DFT results

Task: estimate the r2SCAN result for Cu3AsS4 in Pmn2_1, orthorhombic.
Answer: volume per atom 18.1 Å³ per atom
When it is measured, the volume is 18.37 Å³/atom (diffraction).

Task: estimate the optB86b-vdW result for Ag2Bi4O6(CO3) in Fmm2, orthorhombic.
Answer: volume per atom 14.8 Å³ per atom

Q: What does r2SCAN give for MnFeNi2B3 in Pnma, orthorhombic?
A: The volume per atom is 8.6 Å³ per atom.

Task: estimate the r2SCAN+rVV10 result for Li2BiSbSe2S2 in R-3m, rhombohedral.
Answer: volume per atom 22.0 Å³ per atom

Q: What does r2SCAN give for Gd2Fe3Ni7 in R3m, rhombohedral?
A: The volume per atom is 13.7 Å³ per atom.

Task: estimate the r2SCAN result for C14H3F4 in P-6.
Answer: volume per atom 10.0 Å³ per atom

Q: What does HSEsol give for CsSn3SiB7N7F11 in P1, triclinic?
A: The volume per atom is 15.1 Å³ per atom.

Task: estimate the r2SCAN result for LaOBr in P4/nmm, tetragonal.
Answer: volume per atom 21.9 Å³ per atom
In experiments on LaOBr (P4/nmm), the volume is 21.31 Å³/atom (diffraction).

Q: What does PBEsol give for Rb2In2Sb2I in I4/mmm, tetragonal?
A: The volume per atom is 38.7 Å³ per atom.

Q: What does r2SCAN give for LaFe6Ni2TlSb24 in R-3, rhombohedral?
A: The volume per atom is 22.5 Å³ per atom.

Q: What does HSE06 give for SrMg2N2 in Pnma, orthorhombic?
A: The volume per atom is 13.9 Å³ per atom.

Task: estimate the HSE06 result for K7GeO4(PO4) in P21.
Answer: volume per atom 18.2 Å³ per atom

Q: What does r2SCAN give for μ-W6Fe7?
A: The volume per atom is 13.2 Å³ per atom.

Q: What does r2SCANh give for InTh3N5 in P4/ncc, tetragonal?
A: The volume per atom is 16.4 Å³ per atom.

Task: estimate the r2SCAN result for Lu2Sc4SiS5 in C2/m, monoclinic.
Answer: volume per atom 18.9 Å³ per atom

Task: estimate the r2SCAN result for NaCoGe2O6 in Cm, monoclinic.
Answer: volume per atom 11.8 Å³ per atom

Task: estimate the HSE06 result for MgPa2O6 in C2/c, monoclinic.
Answer: volume per atom 12.2 Å³ per atom

Task: estimate the r2SCAN+U result for Ti2V2O9 in C2/c.
Answer: volume per atom 10.4 Å³ per atom

Task: estimate the r2SCAN result for ReIrBe2 in Fm-3m, cubic.
Answer: volume per atom 11.2 Å³ per atom

Q: What does r2SCAN+rVV10 give for BiGeO4 in I41/a?
A: The volume per atom is 11.8 Å³ per atom.

Task: estimate the r2SCAN result for BaCaMgWN4 in I-4, tetragonal.
Answer: volume per atom 15.9 Å³ per atom

Q: What does r2SCAN+U give for CuPt2TiO7 in P-1, triclinic?
A: The volume per atom is 10.7 Å³ per atom.

Task: estimate the HSE06 result for BeAl2SiN4 in I-42m, tetragonal.
Answer: volume per atom 9.4 Å³ per atom

Q: What does HSE06 give for Si2Te3 in Cm, monoclinic?
A: The volume per atom is 42.5 Å³ per atom.